We ran vdW-DF-C09 on LaAuGe (P63mc) and found that its mean atomic volume is 23 A^3/atom. In the lab, it shows a volume of 23.45 Å³/atom (diffraction).
We ran GW (G0W0 from PBE) on wurtzite BeO and found that its theoretical minimum direct energy gap is 10.38 eV. Measurements on BeO (P63mc) find a band gap of 10.6 eV (wurtzite).